First-principles data

orthorhombic LaPt2Si2 (#67) by DFT (PBEsol) → density of states within about 0.4 eV of the Fermi level 0.500 states/eV per atom
anti-Th3P4-type La4Sb3, neutral missing Sb atom, in the lanthanum-rich limit, using a cell of 28 atoms by DFT (PBE) → formation energy 1.0 eV
monoclinic MgCdZn6O8 (#8), N replacing O (site 2 of 6), on 1 of 16 sublattice sites by PBE+D3(BJ) → calculated widest gap near the Fermi level 0.625 eV, calculated gap between filled and empty levels 0.000 eV
monoclinic Ge3Si2 (#8), Sn replacing Ge (site 6 of 6), on 1 of 18 sublattice sites by HSE06@PBE → calculated widest gap near the Fermi level 0.981 eV, calculated gap between filled and empty levels 0.981 eV; vs expt.: Si0.4Ge0.6 (alloy, amorphous): optical gap 1.41 eV (film, hydrogenated alloy)
Pt4Se7Te (Cm), sheet, 1 layer by optB88-vdW (remark: doubtful) → electron affinity 4.9 eV
tetragonal dicopper antimonide (Cu2Sb) (#129) by DFT (PBE) → density of states within about 0.4 eV of the Fermi level 0.302 states/eV per atom
(001)-oriented orthorhombic Sc2AlN3 surface (#71), d_slab = 4.6 Å by DFT (PBE) → mean distance to the nearest neighbour 2.096 Å, distance between the film's outermost nuclei 2.915 Å, shortest distance between two atoms 2.071 Å
Ba2FeNbO6 (Pmm2) by DFT (PBE) (remark: not the ground state) → lattice constant a 4.027 Å, lattice constant b 8.425 Å, lattice constant c 4.027 Å, density 6.314 g/cm³, mean distance to the nearest neighbour 2.156 Å, mean distance from Fe to its 6 nearest neighbours 2.088 Å
La2OS2 (Pnma) by PBE+D3(BJ) (remark: doubtful: it includes the strain energy of another functional's geometry) → formation energy -2.8 eV/atom
rhombohedral GeBiSbTe4 (#160), 2D form, 1 ML by DFT (LDA) → ionization energy 5.3 eV
Hf (Fm-3m) by DFT (LDA) → density of states within about 0.4 eV of the Fermi level 1.401 states/eV per atom
(100)-oriented tetragonal GePb2 surface (#119), d_slab = 9.3 Å by DFT (PBE) → work function 3.8 eV
(10-10)-oriented rhombohedral PbSnS2 surface (#166), d_slab = 4.8 Å by PET-MAD-S 1.6 (machine-learned potential) → surface energy 0.2 J/m2
WMoSe4, neutral missing W atom in a sheet, calculated in a cell of 36 atoms by DFT (PBE) (remark: doubtful) → net spin moment of the cell 0.000 μB
(010)-oriented monoclinic HfMoAs4 surface (#8), d_slab = 8.4 Å by DFT (PBEsol) → surface energy 1.7 J/m2
(100)-oriented orthorhombic Cd2ZnTe3 surface (#44), d_slab = 6.7 Å by DFT (r2SCAN) → ionization energy 5.5 eV
ZnZrO3 (R3c) by DFT (LDA) (remark: doubtful) → hole mass (harmonic mean over directions) 2.646 m_e
fluorite-type PtAl2 (Fm-3m), (311) surface, 10.7 Å film by DFT (PBEsol) → density of states within about 0.2 eV of the Fermi level 0.468 states/eV per atom
trigonal InGa2N3 (#156) by DFT (PBEsol) → lattice constant a 3.293 Å, lattice constant c 16.22 Å
(100)-oriented tetragonal LiFeP surface (#129), d_slab = 9.1 Å by DFT (PBEsol) (remark: doubtful) → mean distance to the nearest neighbour 2.313 Å, distance between the film's outermost nuclei 7.345 Å, shortest distance between two atoms 2.130 Å
orthorhombic HfTiSi2 (#26) by optB88-vdW (remark: doubtful: it includes the strain energy of another functional's geometry) → formation energy -0.7 eV/atom
HgZn5Te6 (Cm) by PBEsol+D3 → hole mass (harmonic mean over directions) 0.157 m_e
PtCuSn2 (P-3m1), (10-10) surface, 10.6 Å film by DFT (LDA) → work function 4.6 eV
(110)-oriented monoclinic NiCu surface (#12), d_slab = 4.7 Å by DFT (r2SCAN) → net magnetic moment 0.3 μB/atom
SbGaSe2Te (Pm) by DFT (PBE) (remark: doubtful: it includes the strain energy of another functional's geometry) → formation energy -0.3 eV/atom
elemental iron (Fe), slab model of the (001) surface, ≈9-Å-thick layer by DFT (PBEsol) → net magnetic moment 2.6 μB/atom
triclinic SiGeS4O12 (#2) by HSE06@PBE → calculated band gap 5.7 eV
trigonal copper indium oxide (CuInO2) (#156), (11-20) slab, d_slab = 7.0 Å by PBE+D3(BJ) → density of states within about 0.2 eV of the Fermi level 0.644 states/eV per atom
cubic barium titanium oxide by optB88-vdW → calculated band gap 1.8 eV; vs expt.: band gap 3.41 eV (thermal gap from high-temperature equilibrium conductivity (above 600 C), conductivity minimum vs PO2)
bixbyite In2O3 (Ia-3), neutral H interstitial, 40-atom cell by DFT (PBE) → calculated widest gap near the Fermi level 0.981 eV, calculated gap between filled and empty levels 0.000 eV; vs expt.: undoped In2O3 (Ia-3): band gap 2.95 eV (ceramic, diffuse reflectance)
Ba (Im-3m), La substituting for Ba, 1 in 32 by DFT (PBEsol) → substitution energy 0.7 eV
CdCl2 (R-3m), sheet, 3 layers by DFT (LDA) → electron affinity 4.3 eV